{"compound": "hexagonal WC", "space_group": "P-6m2, hexagonal", "system": "+1.6% uniaxial strain along [0001]", "expt.": "unstrained WC (P-6m2): volume = 10.38 Å³/atom (diffraction)", "method": "SevenNet-0 (machine-learned potential)", "atomic volume [Å³ per atom]": 10.6}
{"compound": "La5YAu4Ga2", "space_group": "I4mm, tetragonal", "method": "r2SCAN+SOC", "atomic volume [Å³ per atom]": 26.1}
{"compound": "Lu2Sn2O7", "space_group": "C2/m, monoclinic", "method": "PBEsol+D3(BJ)", "atomic volume [Å³ per atom]": 15.2}
{"compound": "Ca3Cu2Zn2P4", "space_group": "P-3m1, trigonal", "expt.": "volume = 18.71 Å³/atom (diffraction)", "method": "hybrid DFT (HSE06)", "atomic volume [Å³ per atom]": 18.9}
{"compound": "Co2PtNi", "space_group": "I4/mmm, tetragonal", "method": "EAM (force field)", "atomic volume [Å³ per atom]": 11.7}
{"compound": "β′-MoO3", "space_group": "P21/c", "expt.": "volume = 13.18 Å³/atom (diffraction)", "method": "DFT (r2SCAN)", "atomic volume [Å³ per atom]": 13.4}
{"compound": "Zr2ZnN", "space_group": "R-3m, rhombohedral", "method": "PET-OMat-S (machine-learned potential)", "atomic volume [Å³ per atom]": 16.3}
{"compound": "CSbO3", "space_group": "R-3m", "method": "r2SCAN+D3(BJ)", "atomic volume [Å³ per atom]": 12.8}
{"compound": "ordered Zr0.5Ti0.5C", "space_group": "P-3m1, trigonal", "method": "r2SCAN-L", "atomic volume [Å³ per atom]": 11.6}
{"compound": "TiNiSi4", "space_group": "P4/mmm, tetragonal", "method": "SevenNet-0 (machine-learned potential)", "atomic volume [Å³ per atom]": 15.1}
{"compound": "HgTl2PbBr4", "space_group": "C2/m", "system": "-2.25% biaxial strain in the (010) plane", "method": "PET-OMat-S (machine-learned potential)", "atomic volume [Å³ per atom]": 36.2}
{"compound": "TiMoN2", "space_group": "P312, trigonal", "method": "DFT-PBEsol", "atomic volume [Å³ per atom]": 9.6}
{"compound": "Mg2Rh6C", "space_group": "Fm-3m", "method": "DFT (r2SCAN)", "atomic volume [Å³ per atom]": 13.5}
{"compound": "SrMg2As2", "space_group": "C2/m, monoclinic", "method": "DFT-PBEsol", "atomic volume [Å³ per atom]": 24.6}
{"compound": "KNbO3", "space_group": "P4mm, tetragonal", "expt.": "volume = 12.98 Å³/atom (diffraction)", "method": "rSCAN", "atomic volume [Å³ per atom]": 12.9}
{"compound": "Ti3W3Ge2Si", "space_group": "P-62m, hexagonal", "method": "DFT (r2SCAN)", "atomic volume [Å³ per atom]": 15.4}
{"compound": "CsRbAl2S4", "space_group": "C2", "method": "r2SCAN+D4", "atomic volume [Å³ per atom]": 29.4}
{"compound": "zincblende BeS", "space_group": "F-43m, cubic", "system": "-1% uniaxial strain along [001]", "method": "DFT-PBEsol", "atomic volume [Å³ per atom]": 14.1}
{"compound": "NbIr7", "space_group": "Fm-3m, cubic", "method": "DFT-PBEsol", "atomic volume [Å³ per atom]": 14.3}
{"compound": "B20 CrGe", "method": "hybrid DFT (HSE06)", "remark": "doubtful", "atomic volume [Å³ per atom]": 16.1}
{"compound": "ZrTi2CuCd2", "space_group": "I4/mmm, tetragonal", "method": "MACE-MPA-0 (machine-learned potential)", "atomic volume [Å³ per atom]": 18.3}
{"compound": "Y6N3S2O", "space_group": "C2/m, monoclinic", "method": "HSE12s+SOC", "atomic volume [Å³ per atom]": 16.4}
{"compound": "ordered Nb0.875Ta0.125", "space_group": "I4/mmm, tetragonal", "method": "GFN1-xTB (tight binding)", "atomic volume [Å³ per atom]": 18.8}
{"compound": "SnZrCl6", "space_group": "R-3", "system": "+0.8% uniaxial strain along [0001]", "method": "hybrid DFT (HSE06)", "atomic volume [Å³ per atom]": 29.3}
{"compound": "CaCuGe", "space_group": "P-6m2, hexagonal", "expt.": "CaCuGe (Pna21): volume = 19.46 Å³/atom (diffraction)", "method": "DFT-PBEsol", "atomic volume [Å³ per atom]": 19.0}
{"compound": "Cs2ZnF5", "space_group": "P4/mmm, tetragonal", "system": "-2% biaxial strain in the (001) plane", "method": "DFT-PBEsol", "atomic volume [Å³ per atom]": 20.4}
{"compound": "HfTiSi2S8", "space_group": "I-4m2, tetragonal", "system": "-1.5% uniaxial strain along [100]", "method": "DFT (r2SCAN)", "atomic volume [Å³ per atom]": 20.0}
{"compound": "Ag2Al2SeS3", "space_group": "C2, monoclinic", "method": "SevenNet-0+D3(BJ) (machine-learned potential)", "atomic volume [Å³ per atom]": 21.6}
{"compound": "Ta3V2CN4", "space_group": "P-6m2", "method": "DFT-PBEsol", "atomic volume [Å³ per atom]": 9.9}
{"compound": "EuLaZnIn", "space_group": "Imm2, orthorhombic", "method": "PET-OMat-S (machine-learned potential)", "atomic volume [Å³ per atom]": 29.2}
{"compound": "Nb2AlC", "space_group": "R-3m, rhombohedral", "system": "+3% biaxial strain in the (0001) plane", "method": "PET-MAD-S 1.6 (machine-learned potential)", "atomic volume [Å³ per atom]": 15.1}
{"compound": "zincblende ZnO", "expt.": "ZnO (P63mc): volume = 11.80 Å³/atom (diffraction)", "method": "DFT-PBEsol", "atomic volume [Å³ per atom]": 11.8}